β-silver telluride (space group P2_1/c, No. 14), n-type carriers by HSE06 with spin–orbit coupling -> max. power factor/τ (T = 300 K) 0.77 ×10¹⁰ W/(m K² s), max. power factor/τ (T = 600 K) 2.7 ×10¹⁰ W/(m K² s), max. power factor/τ (T = 900 K) 5.3 ×10¹⁰ W/(m K² s)
NiCr5S8 (space group P2/m) by r²SCAN -> average vibrational frequency of the nickel atoms 139 cm^-1, average vibrational frequency of the chromium atoms 221 cm^-1, average vibrational frequency of the sulfur atoms 263 cm^-1
Li5Pt2H9 (space group I4/mcm, No. 140) by r²SCAN -> mean phonon frequency 700 cm^-1, Debye temperature from the mean phonon frequency 1343 K, widest phononic band gap 472 cm^-1, ZPE 130.2 meV per atom, specific heat at constant volume at 298 K 0.524 J/g·K
BiPdSe (space group P2_13, No. 198) by PBEsol with spin–orbit coupling -> TCR at 300 K 0.35 % per K, electrical resistivity at 77 K 9.9 μΩ cm, lowest 8 nm nanowire resistivity among the three axes at 300 K 91 μΩ cm, current-weighted carrier mean free path ℓ (300 K) 5.7 nm, transport relaxation time τtr (Drude model, 300 K) 11 fs, electron thermal conductivity ke at 300 K (WF law) 14 W/m-K
Cu2ZnTiS4 (space group I-42m, No. 121) by r²SCAN with spin–orbit coupling (remark: The undoped crystal's own electrons and holes change the coefficient by 10 μV/K or more up to 10¹⁸ per cm³ at 600 K and up to 10¹⁹ at 900 K, and the second set's often at heavier doping and lower temperature too. Those values, of which some even have their sign reversed, hang on the gap, and on giving electrons and holes the same relaxation time. r2SCAN usually makes a gap too narrow. HSE06 gives these bands a gap of 1.64 eV) -> intrinsic σ/τ along the a axis at 600 K 0.0084 ×10¹⁸ per Ω m s, intrinsic σ/τ along the a axis at 900 K 0.17 ×10¹⁸ per Ω m s, c-axis electrical conductivity per relaxation time σ/τ of the undoped material at 600 K 0.0026 ×10¹⁸ per Ω m s, c-axis electrical conductivity per relaxation time σ/τ of the undoped material at 900 K 0.054 ×10¹⁸ per Ω m s
LaPt2B (space group P6_222, No. 180) by r²SCAN -> zero-point volume expansion 0.34 % of volume, average atomic volume at 300 K 17.93 A^3/atom, density at 300 K 12.50 g/cc, bulk modulus without zero-point or thermal effects 134 GPa, bulk modulus B at 0 K 131 GPa, bulk modulus B at 300 K 126 GPa; vs experiment: volume = 17.38 Å³/atom (diffraction)
Dy2SnS5 (space group Pbam, No. 55) by r²SCAN -> RMS atomic displacement (Dy, a axis, 298 K) 0.095 Å, rms vibrational amplitude of Dy in the b direction at 298 K 0.077 Å, root-mean-square displacement of dysprosium along the c axis at 298 K 0.073 Å, RMS atomic displacement (Sn, a axis, 298 K) 0.089 Å, rms vibrational amplitude of Sn in the b direction at 298 K 0.076 Å, root-mean-square displacement of tin along the c axis at 298 K 0.071 Å
Pd3(AsO4)2 (space group P-1, No. 2), for T = 600 K by r²SCAN -> median heat-carrier speed in the most thermally conductive direction 2.5 km s⁻¹, median relaxation time of heat-carrying phonons along the highest-κ direction 9.3 ps
Li2In2GeS6 (space group Cc, No. 9), valence-band holes by HSE06 with spin–orbit coupling -> thermoelectric power at 900 K and a carrier density of 1e+18 cm⁻³ 752 μV K⁻¹, thermoelectric power at 900 K and a carrier density of 1e+19 cm⁻³ 554 μV K⁻¹, thermoelectric power at 900 K and a carrier density of 1e+20 cm⁻³ 358 μV K⁻¹, thermoelectric power at 900 K and a carrier density of 1e+21 cm⁻³ 177 μV K⁻¹
AgInSnS4 (space group Imma, No. 74), for T = 300 K by r²SCAN -> a-axis κph within one 100 nm crystallite 1.6 W/m-K, lattice thermal conductivity along the b axis within a single 100 nm grain 1.3 W/m-K, lattice thermal conductivity along the c axis within a single 100 nm grain 1.4 W/m-K
TaNiP (space group Pnma, No. 62) by r²SCAN -> average on-site force constant of Ta 226 N/m, average on-site force constant of Ni 145 N/m, average on-site force constant of P 232 N/m
Hf3AlN (space group Cmcm) by PBEsol with spin–orbit coupling -> root mean square electron velocity on the Fermi surface 0.43 ×10⁶ m/s, ω_log 18 meV, Allen–Dynes root-mean-square phonon frequency ω2 27 meV, λ⟨ω²⟩ 250 meV², λ-weighted median phonon energy 15 meV, maximum phonon energy 68 meV
BaIr4S8 (space group C2/m, No. 12), valence-band holes by HSE06 with spin–orbit coupling -> thermoelectric power at 900 K and a carrier density of 1e+18 cm⁻³ 778 μV K⁻¹, thermoelectric power at 900 K and a carrier density of 1e+19 cm⁻³ 581 μV K⁻¹, thermoelectric power at 900 K and a carrier density of 1e+20 cm⁻³ 384 μV K⁻¹, thermoelectric power at 900 K and a carrier density of 1e+21 cm⁻³ 198 μV K⁻¹
HgZnSe2 (space group I-42d), electrons by r²SCAN with spin–orbit coupling (remark: The undoped crystal's own electrons and holes change the coefficient by 10 μV/K or more up to 10¹⁸ per cm³ at 900 K, and the second set's often at heavier doping and lower temperature too. Those values hang on the gap, and on giving electrons and holes the same relaxation time. r2SCAN usually makes a gap too narrow. HSE06 gives these bands a gap of 0.92 eV) -> thermoelectric power at 600 K and a carrier density of 1e+18 cm⁻³ -222 μV K⁻¹, thermoelectric power at 600 K and a carrier density of 1e+19 cm⁻³ -90 μV K⁻¹
Au2AsP2 (space group C2/m, No. 12) by HSE06 with spin–orbit coupling -> intrinsic electrical conductivity in the most conductive direction divided by the relaxation time at 300 K 4.2 ×10¹⁸ per Ω m s, intrinsic electrical conductivity in the most conductive direction divided by the relaxation time at 600 K 8.9 ×10¹⁸ per Ω m s, intrinsic electrical conductivity in the most conductive direction divided by the relaxation time at 900 K 15 ×10¹⁸ per Ω m s, intrinsic conductivity per relaxation time σ/τ at 300 K along the second most conductive axis 0.91 ×10¹⁸ per Ω m s, intrinsic conductivity per relaxation time σ/τ at 600 K along the second most conductive axis 2.2 ×10¹⁸ per Ω m s, intrinsic conductivity per relaxation time σ/τ at 900 K along the second most conductive axis 3.9 ×10¹⁸ per Ω m s
Sr2CoOsO6 (space group I4/m) by PBEsol -> ħω_p for each spin channel 1.6 eV, per-spin electronic density of states D(EF) 0.24 per eV per atom, λe-ph (spin-up and spin-down carriers, each) 0.33, λtr (each spin) 0.43
La3ONSe2 (space group C2/m, No. 12), for T = 600 K by r²SCAN -> phonon frequency below which 50% of the heat is carried 45 cm^-1, phonon frequency below which 90% of the heat is carried 153 cm^-1
SrCa2SnSe4 (space group P2/m, No. 10) by HSE06 -> ε∞ 6.44, real part of the refractive index 2.54, linear birefringence 0.081, R (below Eg) 0.189, electronic contribution to the polarizability 33.8 Å³ per formula unit
CeOs4B4 (space group P4_2/n, No. 86), for T = 600 K by r²SCAN -> a-axis κph within one 100 nm crystallite 3.6 W/m-K, lattice thermal conductivity along the b axis within a single 100 nm grain 3.6 W/m-K, lattice thermal conductivity along the c axis within a single 100 nm grain 8.0 W/m-K
FeGeSe (space group P2_1/c, No. 14), n-type carriers by r²SCAN with spin–orbit coupling (remark: The undoped crystal's own electrons and holes change the coefficient by 10 μV/K or more up to 10¹⁹ per cm³ at 600 K and up to 10²⁰ at 900 K, and the second set's often at heavier doping and lower temperature too. Those values hang on the gap, and on giving electrons and holes the same relaxation time. r2SCAN usually makes a gap too narrow) -> thermoelectric power at 300 K and a carrier density of 1e+18 cm⁻³ -622 μV K⁻¹, thermoelectric power at 300 K and a carrier density of 1e+19 cm⁻³ -425 μV K⁻¹, thermoelectric power at 300 K and a carrier density of 1e+20 cm⁻³ -234 μV K⁻¹, thermoelectric power at 300 K and a carrier density of 1e+21 cm⁻³ -79 μV K⁻¹
AgHg2BS4 (space group Pmn2_1, No. 31) by r²SCAN -> computed Eg (nonpolar reference) 1.00 eV
MnPO3F·2H2O (space group P-1) by r²SCAN+U+rVV10 -> RMS atomic displacement (F, a axis, 298 K) 0.154 Å, rms vibrational amplitude of F in the b direction at 298 K 0.147 Å, root-mean-square displacement of fluorine along the c axis at 298 K 0.108 Å
SnW2O8 (space group P2/c, No. 13) by r²SCAN -> wavenumber of the highest-lying longitudinal polar phonon 977 cm^-1
zinc silicate phase III, for T = 600 K by r²SCAN -> lattice thermal conductivity along the a axis 4.1 W/m-K, lattice thermal conductivity along [010] 5.5 W/m-K, lattice thermal conductivity along the c axis 5.7 W/m-K